Calculated properties

ZnCd2S2Se (#44) by SCAN → calculated minimum direct energy gap 1.562 eV
Na2AgIn3S6 (C2/m), (010) surface, 17.0 Å film by HSE06@PBE → calculated minimum direct energy gap 2.227 eV
GeSi3O8 (Immm), (001) surface, 9.1 Å film by DFT-LDA → calculated minimum direct energy gap 2.206 eV
zinc-blende AlP (F-43m), (110) surface, 5.8 Å film by DFT-LDA → calculated minimum direct energy gap 0.467 eV [experimental value: bulk AlP (F-43m): smallest direct gap 3.6 eV (298 K)]
ordered PbSe0.5Te0.5 (#166), (11-20) facet, 4.4 Å film by HSE06 hybrid DFT → calculated minimum direct energy gap 1.946 eV [experimental value: bulk PbSe0.5Te0.5 (alloy, Fm-3m): band gap 0.3 eV (300 K, optical gap)]
Zn2PBr (#160), free-standing 2D crystal, 1 layer by PBE+D3(BJ) → calculated minimum direct energy gap 0.395 eV
In2TeSe (Cm), sheet, 1 layer by HSE06@PBE → calculated minimum direct energy gap 2.146 eV
3C-silicon carbide (#216) by rVV10 → calculated minimum direct energy gap 4.722 eV [experimental value: smallest direct gap 5.8 eV (3C, X5v-X1c critical point transition, assigned with band calculation, reflectivity)]
alpha-tin selenide (#62), free-standing 2D crystal, 2 layers by rev-vdW-DF2 → calculated minimum direct energy gap 1.011 eV [experimental value: bulk SnSe (orthorhombic layered Pmcn, Pnma): smallest direct gap 1.05 eV (300 K, polarised white-light reflection/transmission)]
ordered Ga0.6Al0.4P (#8), (010) facet, 3.8 Å film by PBE+D4 → calculated minimum direct energy gap 2.192 eV
chalcopyrite cadmium germanium phosphide, (110) facet, 4.0 Å film by r2SCAN meta-GGA → calculated minimum direct energy gap 1.472 eV [experimental value: bulk CdGeP2 (I-42d): band gap 1.8 eV]
Si3GeSn2 (#44) by GLLB-SC → calculated minimum direct energy gap 0.452 eV